crystal; symmetry; case; method; remark; result; expt.
TlCu4Se3; P4/mmm, tetragonal; -; r2SCAN+rVV10; -; "elongation of the equilibrium shape 1; flatness of the equilibrium shape 1.41; mean surface energy of the equilibrium shape 0.427 J/m²; formation energy of a 5 nm particle -0.165 eV per atom; sphericity of the equilibrium shape 0.90"; -
Rh5B4; P6_3/mmc, hexagonal; -; r2SCAN meta-GGA; -; volume 10.8 Å³ per atom; volume 10.72 Å³/atom (diffraction)
Zr3Ti2Ga3 (21-30); P6_3/mcm, hexagonal; -; r2SCAN+rVV10; -; work function 4.12 eV; -
Ca3Pt2Bi3 (001); Cmcm, orthorhombic; -; r2SCAN meta-GGA; -; work function 4.34 eV; -
Nb4WSe10; R3m, rhombohedral; -; r2SCAN+rVV10; -; "shear modulus 28 GPa; Young's modulus 69 GPa"; -
CoSi3P3; P2_1, monoclinic; -; HSE06 hybrid DFT; -; calculated band gap 1.89 eV; band gap 1.46 eV (powder, diffuse reflectance)
CuInSnS4; P4_322, tetragonal; -; r2SCAN+rVV10; -; "density 4.91 g/cm³; energy above competing phases -29 meV/atom; cohesive energy 3.84 eV/atom"; CuInSnS4 (cubic, Fd-3m): density 4.86 g/cm³ (direct density measurement)
Cu16Cd8GeSi7Se24S8 (11-2); Cm, monoclinic; -; r2SCAN meta-GGA; -; surface energy 0.48 J/m²; -
In3O4; Fd-3m; -; HSE06 hybrid DFT; -; volume 14.1 Å³ per atom; -
TaGe; Pnma; -; r2SCAN meta-GGA; -; formation energy -0.07 eV per atom; -
ZnMoO4 (zinc molybdate); P2/c, monoclinic; Y_Zn defect; the study of a defect in HSE06 (with r2SCAN's lattice and size correction); -; "defect's donor level by HSE06, below the conduction-band bottom 0.31 eV; defect's deepest level by HSE06, from the nearer band edge 0.31 eV"; -
Tb (terbium); Fm-3m, cubic; (100) face; r2SCAN meta-GGA; -; surface energy 1.01 J/m²; -
Th3Sn2N2 (111); C2/m, monoclinic; -; r2SCAN+rVV10; -; surface energy 1.07 J/m²; -
alpha-lithium oxide; -; -; the study of doping limits (r2SCAN, against HSE06's band edges); -; n-type doping limit below the conduction-band bottom 1.62 eV; -
Ba3Bi5; Cmcm, orthorhombic; -; r2SCAN+rVV10; -; "mean surface energy of the equilibrium shape 0.46 J/m²; flatness of the equilibrium shape 1.03; elongation of the equilibrium shape 1.01; sphericity of the equilibrium shape 0.95; formation energy of a 5 nm particle -0.660 eV per atom"; -
SrMg2O3; Immm, orthorhombic; -; PBE0; -; calculated band gap 5.72 eV; -
Sr4LaO(BO3)3; Cm; -; the study of doping limits (r2SCAN, against HSE06's band edges); -; "n-type doping limit below the conduction-band bottom 1.14 eV; p-type doping limit above the valence-band top 1.95 eV"; -
In3BiTe; P2_1/m, monoclinic; -; r2SCAN+rVV10; -; "density 7.10 g/cm³; energy above competing phases 81 meV/atom; cohesive energy 2.71 eV/atom; states at Fermi level 0.02 per eV per atom"; -
CsMg4P3; P4/mmm; -; r2SCAN+rVV10; -; magnetic moment 0.00 μB per atom; -
LaMoO4; C2/c, monoclinic; -; r2SCAN+U; -; lowest optical vibration at Γ 108 cm⁻¹; -
MgSiSb2 (102); I-42d, tetragonal; -; r2SCAN+rVV10; perhaps lowered by a distortion; surface energy 0.68 J/m²; -
ordered Sb2Se1.5S1.5; Pmc2_1, orthorhombic; -; an optimally tuned hybrid (PBE-based, with a spin-orbit correction); -; calculated excess of the least direct gap over the band gap, by the optimally tuned hybrid 0.10 eV; -
HfZr4TiSi4; P4/m, tetragonal; -; r2SCAN meta-GGA; -; magnetic moment 0.00 μB per atom; -
Sr12Al14O33 (S12A7); I-4, tetragonal; Cd_Al defect; the study of a defect (r2SCAN, along one configuration coordinate); -; "width of the defect's emission band at half its height, at 300 K 0.64 eV; defect's Huang-Rhys factor 34.1"; -
PbCu16Zn7Si8S32; Cm; -; r2SCANh; -; volume 18.3 Å³ per atom; -
Ti24Al6BC18; P-62m; no spin; r2SCAN meta-GGA; -; "density 4.43 g/cm³; cohesive energy 6.53 eV/atom; states at Fermi level 0.21 per eV per atom"; -
WC-type zirconium monotelluride; -; -; r2SCAN meta-GGA; with most of the surface rearranged; "elongation of the equilibrium shape 1.42; flatness of the equilibrium shape 1; share of the equilibrium shape on its main form of face 70 %; mean surface energy of the equilibrium shape 1.009 J/m²; formation energy of a 5 nm particle -0.847 eV per atom; sphericity of the equilibrium shape 0.95"; -
Li2NiSiO4 (lithium nickel silicate); Pmn2_1, orthorhombic; -; r2SCAN+U; -; "largest atomic moment 1.66 μB; magnetisation 0.00 T; lead of parallel spins over the best other order -7 meV per magnetic atom"; -
Na3La2(BO3)3; Amm2; (010) surface; r2SCAN meta-GGA; -; surface energy 0.89 J/m²; -
BaTi6O13 (barium hexatitanate); P-1, triclinic; Cl_O defect; the study of a defect in HSE06 (with r2SCAN's lattice and size correction); -; "defect's donor level by HSE06, below the conduction-band bottom 0.67 eV; defect's deepest level by HSE06, from the nearer band edge 0.67 eV"; -
ZnSiF6 (zinc hexafluorosilicate); R-3, rhombohedral; -; HSE06 hybrid DFT; -; calculated band gap 8.62 eV; -
VMoC; P3m1; (01-13) surface; DFT (PBEsol); -; surface energy 3.09 J/m²; -